{"formula": "In₃Ga₂P₃As₂", "sg": "Imm2", "case": "(100) surface plane, thickness t = 6.2 Å", "xc": "PBE", "specific surface energy [J/m²]": 0.59}
{"formula": "α-trisilicon tetranitride", "xc": "HSEsol", "calculated maximum bandgap in the neighbourhood of the Fermi energy [eV]": 6.018, "calculated energy gap between occupied and unoccupied states [eV]": 6.018, "measured": "optical gap = 5.6 eV (powder, diffuse reflectance edge)"}
{"formula": "MgNiO2", "sg": "R-3m", "xc": "PBE", "V/N [Å^3/atom]": 9.4}
{"formula": "ordered Sb₂Se₀.₅Te₂.₅", "sg": "P2/m", "case": "chlorine on the selenium site, substitution level 1/4", "xc": "PBE+D3(BJ)", "remark": "doubtful", "ΔE_sub [eV]": -0.32}
{"formula": "AlInO₃", "sg": "R3c", "xc": "PBE+D3(BJ)", "average electron effective mass [m_0]": 0.27}
{"formula": "BaCuP", "sg": "P6₃/mmc", "case": "(11-20) surface plane, thickness t = 4.1 Å", "xc": "LDA", "specific surface energy [J/m²]": 0.82}
{"formula": "Sr₂SnS₄", "sg": "Ama2", "case": "neutral strontium vacancy (8-fold site), supercell size: 28 atoms", "xc": "HSE03", "remark": "doubtful: the k-mesh, or the interpolation on it, may be too coarse", "net spin magnetisation per cell [μB]": 0.000, "maximum site-projected spin moment [μB]": 0.131}
{"formula": "Cu₂Al₃", "sg": "P-1", "case": "neutral nitrogen in an interstitial position, 35-atom supercell, Cu-rich conditions", "xc": "r2SCAN", "remark": "doubtful: it includes the strain energy of another functional's geometry", "ΔEf [eV]": -0.75}
{"formula": "MnCo₄Ni₃", "sg": "P-4m2", "xc": "PBE", "formation energy from the elements [eV per atom]": 0.00}
{"formula": "MgZnSe2", "sg": "P-4m2", "xc": "PBEsol", "V/N [Å^3/atom]": 24.2}
{"formula": "In₃NPSb", "sg": "P3m1", "case": "(11-20) surface plane, thickness t = 8.1 Å", "xc": "r2SCAN", "electron affinity χ [eV]": 4.48}
{"formula": "Ti₃Cr₃Al₂C₄", "sg": "P3m1", "case": "niobium on the titanium site (site 3 of 3), 16.7% Nb-doped", "xc": "LDA", "density of electronic states g(E) within roughly 0.4 eV on either side of the Fermi level [states/eV per atom]": 0.710, "spin polarization near EF [%]": 19.29, "net spin magnetisation per cell [μB]": 4.485, "maximum site-projected spin moment [μB]": 1.091}
{"formula": "marcasite-type iron diselenide", "case": "iodine on the selenium site, substitution level 1/16", "xc": "PBE", "calculated energy gap between occupied and unoccupied states [eV]": 0.000, "calculated maximum bandgap in the neighbourhood of the Fermi energy [eV]": 0.224, "measured": "undoped FeSe2 (orthorhombic, Pnnm): band gap = 1.0 eV"}
{"formula": "MnCuZn₂", "sg": "P4/mmm", "xc": "LDA", "calculated band gap [eV]": 0.00}
{"formula": "silver indium ditelluride (AgInTe₂)", "sg": "R-3m", "case": "neutral tellurium on the indium site, supercell size: 28 atoms", "xc": "r2SCAN", "density of electronic states g(E) within roughly 0.4 eV on either side of the Fermi level [states/eV per atom]": 0.387}
{"formula": "zinc blende indium monoarsenide", "case": "neutral indium vacancy, 32-atom supercell, In-rich conditions", "xc": "PET-OMat-S+D3(BJ) (machine-learned potential)", "ΔEf [eV]": 3.04}
{"formula": "Ta₂F", "sg": "Fmmm", "case": "neutral tantalum vacancy, supercell size: 36 atoms", "xc": "r2SCAN+rVV10", "density of electronic states g(E) within roughly 0.4 eV on either side of the Fermi level [states/eV per atom]": 0.576}
{"formula": "platinum disulphide (PtS₂)", "sg": "P-3m1", "case": "atomically thin sheet, 2-layer-thick film", "xc": "r2SCAN+rVV10", "remark": "doubtful: it includes the strain energy of another functional's geometry", "energy of cleavage [J/m²]": 0.29}
{"formula": "TiRuO4", "sg": "Cmmm", "case": "(100) surface, 9.7 Å film", "xc": "PBEsol", "work function [eV]": 5.77}
{"formula": "yttrium monoaluminate (YAlO₃)", "sg": "R32", "case": "neutral oxygen vacancy (next to 2 Al and 2 Y), 40-atom supercell, elemental reference states", "xc": "optB88-vdW", "remark": "doubtful: it includes the strain energy of another functional's geometry", "ΔEf [eV]": 7.03}
{"formula": "ordered Ga₀.₈Al₀.₂As", "sg": "Cm", "case": "(010) surface plane, thickness t = 8.0 Å", "xc": "HSE06@PBE", "electron affinity χ [eV]": 3.78}
{"formula": "Al4P3As", "sg": "Cm", "case": "(010) surface, 9.8 Å film", "xc": "HSE06", "calculated band gap [eV]": 1.60}
{"formula": "ordered Mg₀.₅Cd₀.₅S", "sg": "P4/mmm", "xc": "HSE06@PBE", "calculated direct gap Eg,dir [eV]": 2.482}
{"formula": "ordered Ta₀.₅Nb₀.₅Se₄", "sg": "P422", "case": "(100) surface plane, thickness t = 12.0 Å", "xc": "LDA", "density of electronic states g(E) within roughly 0.2 eV on either side of the Fermi level [states/eV per atom]": 0.430}